{"compound": "LaO", "space_group": "Fddd, No. 70", "method": "r2SCAN+rVV10", "mean phonon frequency [cm-1]": 222, "Debye temperature of the mean phonon frequency [K]": 425, "widest phonon gap [cm-1]": 0, "zero point energy [meV/atom]": 41.2, "isochoric specific heat at 298 K [J/(g K)]": 0.287, "experimental value": "LaO (Fm-3m): Debye temperature = 305 K (polycrystal, calorimetric, normal-state heat capacity)"}
{"compound": "Tb2Co2I", "space_group": "P6_3/mmc, No. 194", "method": "r²SCAN", "mean phonon frequency (Tb) [cm-1]": 90, "mean phonon frequency (Co) [cm-1]": 175, "mean phonon frequency (I) [cm-1]": 82}
{"compound": "BiNiSbO6", "space_group": "P4_2nm, No. 102", "method": "r2SCAN+U", "mean phonon frequency (Bi) [cm-1]": 159, "mean phonon frequency (Ni) [cm-1]": 223, "mean phonon frequency (Sb) [cm-1]": 232, "mean phonon frequency (O) [cm-1]": 445}
{"compound": "Pt2SnO6", "space_group": "C2/m", "method": "r2SCAN+rVV10", "mean phonon frequency (Pt) [cm-1]": 204, "mean phonon frequency (Sn) [cm-1]": 196, "mean phonon frequency (O) [cm-1]": 514}
{"compound": "La5InS8", "space_group": "I-4, No. 82", "method": "r²SCAN", "mean phonon frequency (La) [cm-1]": 105, "mean phonon frequency (In) [cm-1]": 67, "mean phonon frequency (S) [cm-1]": 201}
{"compound": "Ba4Ir2O9", "space_group": "P-3m1, No. 164", "method": "r²SCAN", "mean phonon frequency (Ba) [cm-1]": 99, "mean phonon frequency (Ir) [cm-1]": 191, "mean phonon frequency (O) [cm-1]": 369}
{"compound": "InTe", "space_group": "P-6m2, No. 187", "method": "r2SCAN+rVV10", "mean phonon frequency (In) [cm-1]": 113, "mean phonon frequency (Te) [cm-1]": 100}
{"compound": "MgGaAlO4", "space_group": "P4_122, No. 91", "method": "r²SCAN", "mean phonon frequency (Mg) [cm-1]": 378, "mean phonon frequency (Ga) [cm-1]": 253, "mean phonon frequency (Al) [cm-1]": 429, "mean phonon frequency (O) [cm-1]": 510}
{"compound": "oP10-CrB4", "method": "r²SCAN", "mean phonon frequency (Cr) [cm-1]": 369, "mean phonon frequency (B) [cm-1]": 637}
{"compound": "Zr2FePdSb2", "space_group": "I-42d, No. 122", "method": "r²SCAN", "mean phonon frequency (Zr) [cm-1]": 174, "mean phonon frequency (Fe) [cm-1]": 220, "mean phonon frequency (Pd) [cm-1]": 154, "mean phonon frequency (Sb) [cm-1]": 149}
{"compound": "AgBiF4", "space_group": "P4/mmm, No. 123", "method": "r²SCAN", "mean phonon frequency (Ag) [cm-1]": 85, "mean phonon frequency (Bi) [cm-1]": 101, "mean phonon frequency (F) [cm-1]": 225}
{"compound": "InGeIrO6", "space_group": "P-31c, No. 163", "method": "r²SCAN", "mean phonon frequency [cm-1]": 386, "Debye temperature of the mean phonon frequency [K]": 740, "widest phonon gap [cm-1]": 47, "zero point energy [meV/atom]": 71.8, "isochoric specific heat at 298 K [J/(g K)]": 0.347}
{"compound": "ZrRhBi", "space_group": "F-43m", "method": "r²SCAN", "mean phonon frequency (Zr) [cm-1]": 168, "mean phonon frequency (Rh) [cm-1]": 159, "mean phonon frequency (Bi) [cm-1]": 111}
{"compound": "Cu3MnSe2S2", "space_group": "Cmm2, No. 35", "method": "r²SCAN", "mean phonon frequency (Cu) [cm-1]": 136, "mean phonon frequency (Mn) [cm-1]": 235, "mean phonon frequency (Se) [cm-1]": 151, "mean phonon frequency (S) [cm-1]": 264}
{"compound": "NbCuGa2", "space_group": "P4/mmm, No. 123", "method": "r²SCAN", "mean phonon frequency (Nb) [cm-1]": 192, "mean phonon frequency (Cu) [cm-1]": 134, "mean phonon frequency (Ga) [cm-1]": 169}
{"compound": "LaAlTe2", "space_group": "Pm, No. 6", "method": "r2SCAN+rVV10", "mean phonon frequency (La) [cm-1]": 111, "mean phonon frequency (Al) [cm-1]": 211, "mean phonon frequency (Te) [cm-1]": 102}
{"compound": "ordered BaHf0.5Ti0.5N2", "space_group": "P4mm, No. 99", "method": "r²SCAN", "mean phonon frequency (Ba) [cm-1]": 95, "mean phonon frequency (Hf) [cm-1]": 168, "mean phonon frequency (Ti) [cm-1]": 323, "mean phonon frequency (N) [cm-1]": 439}
{"compound": "Ga2TeS2", "space_group": "I4_1md, No. 109", "method": "r2SCAN+rVV10", "mean phonon frequency (Ga) [cm-1]": 176, "mean phonon frequency (Te) [cm-1]": 96, "mean phonon frequency (S) [cm-1]": 272}
{"compound": "Ba2NiIrO6", "space_group": "Fm-3m", "method": "r2SCAN+U", "mean phonon frequency (Ba) [cm-1]": 113, "mean phonon frequency (Ni) [cm-1]": 194, "mean phonon frequency (Ir) [cm-1]": 205, "mean phonon frequency (O) [cm-1]": 394}
{"compound": "Hg4TeS3", "space_group": "Pmn21", "method": "r2SCAN+rVV10", "mean phonon frequency [cm-1]": 129, "Debye temperature of the mean phonon frequency [K]": 248, "widest phonon gap [cm-1]": 61, "zero point energy [meV/atom]": 24.0, "isochoric specific heat at 298 K [J/(g K)]": 0.185}
{"compound": "scheelite-type CaMoO4", "method": "r²SCAN", "mean phonon frequency (Ca) [cm-1]": 200, "mean phonon frequency (Mo) [cm-1]": 287, "mean phonon frequency (O) [cm-1]": 443}
{"compound": "LaY3Se6", "space_group": "P2_1/m, No. 11", "method": "r2SCAN+rVV10", "mean phonon frequency (La) [cm-1]": 106, "mean phonon frequency (Y) [cm-1]": 141, "mean phonon frequency (Se) [cm-1]": 138}
{"compound": "ZnNiFe4O8", "space_group": "R3m", "method": "r2SCAN+U", "mean phonon frequency (Zn) [cm-1]": 192, "mean phonon frequency (Ni) [cm-1]": 232, "mean phonon frequency (Fe) [cm-1]": 252, "mean phonon frequency (O) [cm-1]": 446}
{"compound": "marcasite-type RuSb2", "space_group": "Pnnm, No. 58", "method": "r²SCAN", "mean phonon frequency (Ru) [cm-1]": 189, "mean phonon frequency (Sb) [cm-1]": 150}